Formula; Space group; System; Functional; Remark; Cell volume per atom [Å³/atom]; experimental value
TiCo2NiSi5; P3m1; -0.8% uniaxial strain along [11-20]; GFN1-xTB (tight binding); -; 14; -
AgZnAlSe3; Cm; Cm order with 71% unlike pairs; DFT-HSE06; -; 24; -
MgPd2Si2; Cmcm; -; DFT-PBEsol; -; 16; -
As1 Li1 Rb5 Sb1; R3m; -; DFT-PBEsol; -; 38; -
As6 B4 Ga1 In1; Cm; uniaxial strain ε = -2% along [001]; DFT-PBEsol; -; 17; -
LaInWO6; P312; -; DFT-PBEsol; -; 14; -
Al3 Co1 Cu8 Ti4; P4/mmm; external pressure of 16 GPa; DFT-HSE06; doubtful: the cell isn't fully relaxed; 12; -
Ca1 Pd1 Sn4; Cmcm; -; PET-OMAD-S (machine-learned potential); -; 24; -
C10H8Cl2AgI2N2; P-1; -1.2% isotropic strain within the (001) plane; rVV10; -; 13; -
K2MoO4; Fd-3m; -; DFT-HSE06; -; 18; K2MoO4 (C2/m): volume = 18.21 Å³/atom (diffraction)
Co6ZnGe; P4/mmm; no spin; DFT-PBEsol; -; 11; -
Ag1 Al2 Cu1 S2 Te2; P1; P1 ordered phase, 58% dissimilar pairs; DFT-r2SCAN; -; 24; -
C1 Mn2 Si2 Zr2; I4/mmm; -; DFT-HSE06; doubtful; 15; -
PdSbSe; P213; -; DFT-r2SCAN; -; 22; volume = 21.02 Å³/atom (diffraction)
Ga1 O6 Y3; Cmc21; +1% isotropic strain within the (001) plane; PET-MAD-S 1.6 (machine-learned potential); -; 13; -
Ru3Rh2NiAl2; P4/mmm; -; DFT-PBEsol; -; 13; -